{"compound": "W2CoNi", "space_group": "Pmm2", "method": "HSE06", "remark": "without LO-TO splitting", "highest-frequency Γ mode without LO–TO splitting [cm-1]": 268}
{"compound": "Au3Cu5", "space_group": "Cmmm", "system": "-1.2% biaxial strain parallel to (001)", "method": "EAM (force field)", "strain energy Es [meV/atom]": 1.918, "avg. in-plane stress (+ = tension) [GPa]": -1.946}
{"compound": "Li2Ga2SeTe3", "space_group": "C2", "method": "SevenNet-l3i5 (machine-learned potential)", "bulk modulus B0 [GPa]": 28}
{"compound": "beta-TaNO", "method": "HSE06", "remark": "doubtful: it includes the strain energy of another functional's geometry", "E_form [eV atom⁻¹]": -2.06}
{"compound": "Ir2GaAl", "space_group": "P4/mmm", "method": "SG4", "elastic constant C13 [GPa]": 225.7, "elastic constant C33 [GPa]": 302.5, "elastic constant C44 [GPa]": 110.6, "ν (Hill average)": 0.371, "vL (polycrystal) [km/s]": 4.846, "transverse wave speed cT in a polycrystalline solid [km/s]": 2.195}
{"compound": "RbKS5", "space_group": "Cm", "method": "PBEsol", "density [g/cm^3]": 2.244, "nearest-neighbor distance averaged over all atoms [Å]": 2.396, "unit-cell edge length a [Å]": 9.105, "cell length b [Å]": 8.684, "lattice parameter c [Å]": 6.363, "conventional unit-cell parameter β [degrees]": 123.1}
{"compound": "CaPbTi2O6", "space_group": "P4mm", "method": "PBEsol", "average volume per atom [A^3/atom]": 12.1}
{"compound": "V4NiPd", "space_group": "Cmmm", "system": "-3% biaxial strain parallel to (001)", "method": "SevenNet-l3i5 (machine-learned potential)", "remark": "without LO-TO splitting", "highest-frequency Γ mode without LO–TO splitting [cm-1]": 257}
{"compound": "ZnHOF", "space_group": "R3m", "system": "R3m starting geometry", "method": "SOGGA11", "lowest zone-center optical phonon frequency (negative if imaginary) [cm-1]": 149.3}
{"compound": "AuZn5", "space_group": "P-62m", "method": "WC", "average volume per atom [A^3/atom]": 13.7}
{"compound": "Ti2CAs", "space_group": "P6_3/mmc", "method": "PBEsol", "bulk modulus B0 [GPa]": 182}
{"compound": "CrVO4-type indium phosphate", "space_group": "Cmcm", "method": "r2SCAN", "average volume per atom [A^3/atom]": 12.2, "experiment": "volume = 11.75 Å³/atom (diffraction)"}
{"compound": "BaPdAlSi2", "space_group": "I4mm", "method": "SevenNet-l3i5 (machine-learned potential)", "lowest zone-center optical phonon frequency (negative if imaginary) [cm-1]": 84.47}
{"compound": "MnNbPt2", "space_group": "P4/mmm", "method": "LDA", "electronic density of states near the Fermi level (within about 0.2 eV) [states/eV per atom]": 0.491, "average band velocity magnitude at EF [10⁵ m/s]": 4.039, "spin polarization near the Fermi level [%]": -24.15, "largest local spin magnetic moment μ_spin [Bohr magnetons]": 2.078}
{"compound": "HfTiSi2O8", "space_group": "I-4m2", "method": "GW (G0W0@HSE06)", "calculated E_gap [eV]": 5.03}
{"compound": "Mg2AsN3", "space_group": "Cmc21", "method": "r2SCAN+D4", "⟨ε∞⟩": 4.403, "long-wavelength index of refraction (isotropic average)": 2.098}
{"compound": "GaAl2N2P", "space_group": "I-4m2", "method": "PET-OMat-S (machine-learned potential)", "bulk modulus B0 [GPa]": 132}
{"compound": "SrAgSn", "space_group": "Imm2", "method": "HSE06", "remark": "doubtful: it includes the strain energy of another functional's geometry", "E_form [eV atom⁻¹]": -0.56}
{"compound": "Cr2Tl", "space_group": "I4/mmm", "method": "HSE06", "electronic density of states near the Fermi level (within about 0.2 eV) [states/eV per atom]": 0.488, "average band velocity magnitude at EF [10⁵ m/s]": 5.356}
{"compound": "BaCaCdP2", "space_group": "Cmc21", "method": "PBEsol", "orientationally averaged effective hole mass (harmonic average) [m₀]": 0.429, "GH [GPa]": 32.11, "VRH-averaged elastic modulus E [GPa]": 79.45, "ν (Hill average)": 0.237, "vL (polycrystal) [km/s]": 4.517}
{"compound": "AlBPSb", "space_group": "P3m1", "method": "SevenNet-l3i5 (machine-learned potential)", "lowest zone-center optical phonon frequency (negative if imaginary) [cm-1]": 108.0}
{"compound": "Zn2SiGePAs3", "space_group": "P1", "method": "PBEsol", "bulk modulus B0 [GPa]": 75}
{"compound": "CdTiTeO6", "space_group": "P312", "method": "r2SCAN", "average electron effective mass [m₀]": 0.52}
{"compound": "1T-palladium diselenide", "system": "uniaxially strained by +2% along [0001]", "method": "HSE06", "electronic density of states near the Fermi level (within about 0.2 eV) [states/eV per atom]": 0.282, "average band velocity magnitude at EF [10⁵ m/s]": 4.886, "strain energy Es [meV/atom]": 0.091, "σ_uniaxial (tensile > 0) [GPa]": 0.187}